Simulation summary

DFT-r2SCAN gives monoclinic Ca$_{2}$TiVN$_{4}$ [P2$_{1}$/m] an atomic volume of 12.9 A^3/atom.
DFT-r2SCAN gives rhombohedral BaCeO$_{3}$ an atomic volume of 17.2 A^3/atom. In experiments on it, the volume is 17.32 Å³/atom (diffraction).
DFT-r2SCAN predicts that orthorhombic Lu$_{2}$O$_{3}$ [Pnma] has an atomic volume of 13.1 A^3/atom. In the lab, Lu2O3 (I213) shows a volume of 13.94 Å³/atom (diffraction).
DFT-r2SCAN predicts that orthorhombic Lu$_{3}$Fe$_{2}$AlSi$_{2}$ [Cmcm] has an atomic volume of 18.2 A^3/atom.